Computed values

GW (G₀W₀@PBEsol) predicts that C12H16NiO2S8 (P-1) has a theoretical band gap of 1.72 eV.
r2SCAN+D3(BJ) gives BNH2 (P4_32_12, No. 96) an effective mass of electrons of 1.74 m_0.
In experiments on unstrained CdO (rock-salt, Fm-3m), the density is 8.15 g/cm³. r²SCAN predicts that rock salt CdO (under uniaxial strain of +0.75% in the [001] direction) has a crystallographic density D_x of 8.068 g cm⁻³, a mean distance to the closest neighbouring atom of 2.356 Å, a shortest Cd–neighbor distance in the first coordination shell of 2.356 Å, a longest Cd bond length in the first coordination shell of 2.380 Å and an average Poisson strain of -0.236 %.
HSE06 gives TlSiP (R3m) a theoretical band gap of 0.47 eV.
Experimentally, unstrained Ni0.3333TiS2 (alloy) has a band gap of 0 eV (a metal, no gap). AM05 predicts that Ti3NiS6 (R-3, No. 148) (under uniaxial strain of -1.5% in the [1-100] direction) has a theoretical band gap of 0.00 eV.
PBEsol predicts that Sr4Sb2O (I4mm, No. 107) has an enthalpy of formation of -1.62 eV per atom.
PBEsol+D3(BJ) predicts that AuGaS2 (P42/m) (remark: doubtful: it includes the strain energy of another functional's geometry) has an enthalpy of formation of -0.33 eV per atom.
MACE-MPA-0 (machine-learned potential) gives MgLa2CoCd (P4/mmm, No. 123) an enthalpy of formation of -0.17 eV per atom.
HSE12s gives BaLaMn2S5 (P4/mmm) (+1.5% biaxial strain in the (001) plane) a theoretical band gap of 0.00 eV.
PBEsol+D3 gives H8NC3Cl (P2_1/c, No. 14) (under uniaxial strain of -1.2% in the [010] direction) a theoretical minimum direct energy gap of 5.971 eV.
BEEF-vdW predicts that Pt2PdSe6 (P-31m, No. 162) (sheared by +0.75% between the [11-20] and [1-100] axes) has a DOS near E_F (about ±0.2 eV) of 0.275 states/eV per atom, an energy relative to the unstrained structure of 0.171 meV atom⁻¹ and a stress in shear of 0.331 GPa.
r²SCAN gives C4H12Cl2CoN20 (P4nc) (at 4 GPa) (remark: doubtful) an orientationally averaged effective hole mass (harmonic average) of 1.265 m_0.
r²SCAN predicts that SnSi5 (Fmm2, No. 42) has an enthalpy of formation of 0.19 eV per atom.
rev-vdW-DF2 gives Pb2HgS2Br2 (C2/m, No. 12) (same cell size and shape as Pb2HgS2I2) a compression modulus of 11 GPa.
PBEsol predicts that In2BiP (P-4m2) has an elastic stiffness constant C44 of 19.92 GPa, a ν_H of 0.333, an aggregate compressional wave velocity V_P of 3.373 km/s, a transverse sound velocity v_t of the polycrystalline aggregate of 1.688 km/s and a Debye temperature derived from elastic moduli of 179.1 K.
r²SCAN gives Hf2Fe2Ir2TlGa (P-4m2, No. 115) a crystallographic density D_x of 15.18 g cm⁻³, a mean distance to the closest neighbouring atom of 2.693 Å, an a-axis length of 4.422 Å, a c-axis lattice parameter of 12.61 Å and an avg. NN distance at the Tl site (8 neighbors) of 2.761 Å.
PET-OMAD-S (machine-learned potential) predicts that BaLa2MgS5 (I4/mcm, No. 140) (under uniaxial strain of +2% in the [110] direction) has a V/N of 24.3 Å³/atom.
PBEsol predicts that Na3Ba3Sb2Bi (P-62m, No. 189) (remark: without LO-TO splitting) has an ω_max(Γ) of 174 cm-1.
PBEsol predicts that NiAs-type NbS (P6_3/mmc, No. 194) has a compression modulus of 200 GPa.
Experimentally, BiSeI (Pnma) has a volume of 32.34 Å³/atom (293 K, diffraction). r2SCAN+D3(BJ) predicts that BiSeI (P2_1/m, No. 11) has a V/N of 36.0 Å³/atom.
SevenNet-0 (machine-learned potential) predicts that Ru2Ni (C2/m, No. 12) has a compression modulus of 264 GPa.
r²SCAN gives Cd2TeSO8 (P-4m2, No. 115) an enthalpy of formation of -1.14 eV per atom.
SG4 gives Rh4CuAl3 (R-3m) (+1% uniaxial strain along [1-100]) a DOS near E_F (about ±0.2 eV) of 0.375 states/eV per atom.
PET-MAD-S 1.6 (machine-learned potential) predicts that ordered Hf0.5Ti0.5SnS4 (C2/m, No. 12) (under biaxial strain of +3.6% in the (001) plane) has an energy relative to the unstrained structure of 18.59 meV atom⁻¹ and an average of the two in-plane principal stresses (tension taken as positive) of 3.435 GPa.
MACE-MPA-0 (machine-learned potential) gives ZrMoGaC (P3m1, No. 156) a G_VRH of 63.69 GPa, a Hill-averaged Young's modulus of 163.5 GPa, an elastic stiffness constant C11 of 211.2 GPa, an elastic stiffness constant C12 of 78.37 GPa, an elastic stiffness constant C13 of 93.50 GPa and an elastic stiffness constant C33 of 180.0 GPa.
mBJ predicts that InGaAl2BP5 (Cm, No. 8) has an effective mass of electrons of 0.42 m_0.
r2SCAN+D3(BJ) predicts that Al2Se3S2 (Cm, No. 8) (same cell size and shape as In2Se3S2) (remark: doubtful) has an orientationally averaged effective hole mass (harmonic average) of 0.581 m_0.
HSE06 gives VPd2 (Immm, No. 71) (under biaxial strain of +1% in the (010) plane) a DOS near E_F (about ±0.2 eV) of 0.650 states/eV per atom, an average electron speed at the Fermi level of 5.190 10⁵ m/s, an energy relative to the unstrained structure of 1.287 meV atom⁻¹ and an average of the two in-plane principal stresses (tension taken as positive) of 1.538 GPa.
PBEsol+DMFT predicts that Hf2CrMn3 (R-3m, No. 166) (under biaxial strain of +2.4% in the (10-10) plane) has a maximum long-time d-shell magnetic moment in the paramagnetic phase of 0.793 μ_B, a maximum equal-time d-shell moment of 2.194 μ_B and a quasiparticle mass enhancement factor m*/m_b of 1.705.
PBEsol predicts that Sc3In3HfSe8 (R-3m, No. 166) has a compression modulus of 39 GPa.
HSE06 predicts that BaAg2SnSe3Te (P1) (-2% biaxial strain in the (001) plane) has a theoretical band gap of 1.01 eV.
PBEsol gives WAu5Pd2 (Fmmm, No. 69) an enthalpy of formation of 0.12 eV per atom.